First-principles data

We ran HISS on NaCO3 (space group R-3c) and found that its V/N is 12.8 Å³ per atom.

When AgYGaSn (space group Pmmm) is calculated with LDA, the V/N is 20.2 Å³ per atom.

We ran SevenNet-0 (machine-learned potential) on Ba2SrO3 (space group Immm) (+3% uniaxial strain along [010]) and found that its V/N is 20.9 Å³ per atom.

We ran LDA on PdZn2 (space group P-3m1) and found that its V/N is 13.8 Å³ per atom.

When LiBeP (P4/nmm) is measured, the volume is 13.15 Å³/atom (diffraction). We ran PET-MAD-S 1.6 (machine-learned potential) on LiBeP (space group P-6m2) and found that its V/N is 14.6 Å³ per atom.

When InHOSe (space group P2_1/m) is calculated with MACE-MPA-0 (machine-learned potential), the V/N is 18.0 Å³ per atom.

When ScMoC2 (space group P6_3/mmc) is calculated with r²SCAN+SOC, the V/N is 11.1 Å³ per atom.

We ran PET-OMat-S (machine-learned potential) on Mg2GaPN4 (space group Pmn2_1) ((001) in-plane biaxial strain of -0.8%) and found that its V/N is 11.1 Å³ per atom.

When SrNi2Si2N (space group Fmmm) is calculated with r²SCAN, the V/N is 14.5 Å³ per atom.

We ran HSE06 on ordered Ga0.75Al0.25Sb (space group Amm2) and found that its V/N is 29.0 Å³ per atom.

We ran r²SCAN on Hf3Ru2Cu (space group P4/mmm) and found that its V/N is 16.8 Å³ per atom.

When Pt2Au3 (space group R-3m) (-2% biaxial strain in the (0001) plane) is calculated with r²SCAN, the V/N is 16.2 Å³ per atom.

We ran PBEsol on In2Al3As4Bi (space group R3m) and found that its V/N is 26.6 Å³ per atom.

We ran PET-OMAD-S (machine-learned potential) on SbAl3As4 (space group P3m1) and found that its V/N is 25.2 Å³ per atom.

In the lab, ZnMn (Pm-3m) shows a volume of 14.47 Å³/atom (diffraction). When B2 ZnMn (space group Pm-3m) is calculated with LAK, the V/N is 15.3 Å³ per atom.

When unstrained FeB (Pnma) is measured, the volume is 8.23 Å³/atom (300 K, diffraction). We ran HSE06 on FeB (space group P-6m2) (+1.5% biaxial strain in the (11-20) plane) and found that its V/N is 8.0 Å³ per atom.